Calculated properties

Task: estimate the r2SCAN+rVV10 result for SnPbSi2O8 (Cmmm).
Answer: enthalpy of formation -2.04 eV atom⁻¹

Q: What does DFT (PBEsol) give for Sr2GeAl7 (#115)?
A: The density is 3.320 g/cc, the mean NN distance is 2.782 Å, the a is 4.477 Å, the cell parameter along the c axis is 10.90 Å and the mean distance between the germanium site and the 4 closest atoms is 2.638 Å.

Task: estimate the DFT (PBEsol) result for Mn3Pd2 (#123) (remark: not the ground state; doubtful).
Answer: compression modulus 148 GPa

Task: estimate the HSE06 hybrid DFT result for VRh3 (#221) (-0.75% axial strain in the [111] direction).
Answer: computed E_g 0.00 eV

Task: estimate the DFT (PBEsol) result for bismuth oxytelluride (Bi2O2Te) (#139) (remark: doubtful: it relaxed to a cell whose proportions differ from the given one's by over 8%).
Answer: volume per atom 19.9 A^3/atom

Task: estimate the PBEsol+D3(BJ)-ATM result for CsRbTe (#129) (remark: doubtful).
Answer: direction-averaged hole mass m_h (harmonic mean) 1.889 m₀

Q: What does r2SCAN meta-GGA give for BeHg3S2Se2 (#42) (biaxial ε_∥ = -2%, (001) plane) (remark: without LO-TO splitting)?
A: The ω_max(Γ) is 519 1/cm.

Task: estimate the HSE06 hybrid DFT result for NaAgCdGeSe4 (#82) (+1% strain along the [100] axis, no transverse cell relaxation).
Answer: lowest Γ-point phonon frequency excluding acoustic modes (imaginary reported as negative) 34.94 1/cm

Task: estimate the r2SCAN+rVV10 result for TlTeH (P-1) (remark: doubtful: it relaxed to a cell whose proportions differ from the given one's by over 8%).
Answer: enthalpy of formation -0.05 eV atom⁻¹

Task: estimate the DFT (PBEsol) result for Ga2AsPSe6Te2 (#1) (remark: doubtful: the cell and its end members may not have kept one structure).
Answer: mixing enthalpy with respect to P1 GaPSe3Te and P1 GaAsSe3Te 22.35 meV atom⁻¹

Task: estimate the HSE06 hybrid DFT result for Sn9Si (#160).
Answer: D(E) averaged from about 0.2 eV below to about 0.2 eV above E_F 0.031 states/eV per atom

Task: estimate the HSE12s result for TiNiAg (#107).
Answer: compression modulus 145 GPa

Task: estimate the HSE06+BSE result for CaSi2O5 (#15) (at the lattice parameters of CaGe2O5).
Answer: binding energy E_bind of the lowest momentum-direct exciton 0.752 eV and BSE refractive index at 589 nm 1.779

Q: What does DD-RSH-CAM give for Zn2GeSiN4 (I-4) (-1% biaxial strain in the (001) plane)?
A: The computed E_g (direct) is 4.679 eV.

Q: What does HSE06 hybrid DFT give for HfFe5S6 (#162) (remark: not the ground state; doubtful)?
A: The computed E_g is 0.42 eV.

Task: estimate the r2SCAN+SOC result for TaNbAsP (Imm2).
Answer: D(E) averaged from about 0.4 eV below to about 0.4 eV above E_F 0.190 states/eV per atom

Q: What does r2SCAN meta-GGA give for PbSnTe2 (#166)?
A: The volume per atom is 33.6 A^3/atom.

Q: What does PET-OMAD-S (machine-learned potential) give for CaScSb (I4/mmm)?
A: The compression modulus is 49 GPa.

Q: What does vdW-DF2 give for Sr2AuAl (#160)?
A: The enthalpy of formation is -0.57 eV atom⁻¹.

Q: What does PET-OMAD-S (machine-learned potential) give for CsGaSe2 (C2/c)?
A: The enthalpy of formation is -0.97 eV atom⁻¹.

Q: What does HSE06 hybrid DFT give for CaMg2Se2S (#44)?
A: The computed E_g is 3.44 eV.

Q: What does r2SCAN meta-GGA give for Ag2CdSnS4 (I-42m)?
A: The a is 5.738 Å, the cell parameter along the c axis is 11.95 Å, the density is 4.857 g/cc and the mean NN distance is 2.471 Å.
As measured, Ag2CdSnS4 (orthorhombic) has a density of 4.9521 g/cm³ (X-ray density).

Task: estimate the HSE06 hybrid DFT result for NiPtAl2 (#123) (+1.6% strain along the [001] axis, no transverse cell relaxation).
Answer: computed E_g 0.00 eV

Task: estimate the rev-vdW-DF2 result for 1T-tantalum diselenide (#164) (+1.6% axial strain in the [11-20] direction).
Answer: volume per atom 22.0 A^3/atom
Measurements on unstrained TaSe2 (P63/mmc) find a volume of 21.58 Å³/atom (diffraction).

Q: What does SCAN+rVV10 give for Pb2SbI (#166)?
A: The enthalpy of formation is -0.36 eV atom⁻¹.

Task: estimate the HSE06 hybrid DFT result for V5Mo3 (#123).
Answer: D(E) averaged from about 0.2 eV below to about 0.2 eV above E_F 0.892 states/eV per atom

Task: estimate the SCAN+rVV10 result for Cu2ZnSiS2Te2 (C2).
Answer: direction-averaged hole mass m_h (harmonic mean) 0.379 m₀

Q: What does HSE12+SOC give for V2Pd (#227) (remark: doubtful: it includes the strain energy of another functional's geometry)?
A: The relative energy vs. the P4/nmm polymorph is 109.2 meV atom⁻¹.

Q: What does evGW0@r2SCAN give for MgIn2SnN4 (#121)?
A: The computed E_g is 1.12 eV.

Task: estimate the AM05 result for Ru2AgCu3 (#38) (under 1.5 GPa pressure).
Answer: D(E) averaged from about 0.2 eV below to about 0.2 eV above E_F 1.220 states/eV per atom

Q: What does DFT (PBEsol) give for MgSnZn2Te4 (#82) (at the lattice parameters of CdSnZn2Te4)?
A: The computed E_g (direct) is 1.274 eV.

Task: estimate the r2SCAN meta-GGA result for Zr3InN (Pm-3m).
Answer: enthalpy of formation -0.98 eV atom⁻¹